First-principles data

Compound & Symmetry & Case & Functional & Result & measured \\
\hline
GeSi5N8 & Pm & -1.6% uniaxial strain along [100] & GFN1-xTB (tight binding) & ΔE vs. the undeformed cell 1.830 meV per atom; σ (uniaxial, tension positive) -3.116 GPa & - \\
Y2In & P63/mmc & - & PET-MAD-S 1.6 (machine-learned potential) & volume per atom 28 A^3/atom & volume = 28.26 Å³/atom (diffraction) \\
SiGe & I$\bar{4}$m2, No. 119 & - & r2SCAN+SOC & near-Fermi-level density of states (DOS, window half-width ≈ 0.2 eV) 0.335 states/eV per atom & - \\
Ca$_3$NCl$_3$ & Pm$\bar{3}$m, No. 221 & under 0.5 GPa pressure & HSE06@PBE & calculated minimum direct band gap 2.755 eV & - \\
Sn2Si2CGe3 & R3m & - & PET-OMat-S (machine-learned potential) & volume per atom 23 A^3/atom & - \\
Na$_2$HgO$_2$ (sodium mercury oxide) & I4/mmm, No. 139 & (001) biaxial strain, ε = +0.8% & PW91 & calculated minimum direct band gap 1.890 eV & - \\
TiZr$_2$WSi$_4$ (titanium zirconium tungsten silicide) & Pmm2, No. 25 & - & MACE-MPA-0 (machine-learned potential) & volume per atom 16 A^3/atom & - \\
TiMoTe$_4$ (titanium molybdenum telluride) & P$\bar{6}$m2, No. 187 & - & rev-vdW-DF2 & density 6.945 g/cm3; ⟨d$_{NN}$⟩ 2.756 angstrom; cell length a 3.623 angstrom; cell parameter along the c axis 13.76 angstrom; Ti-site bond length averaged over the 6 nearest neighbours 2.765 angstrom & - \\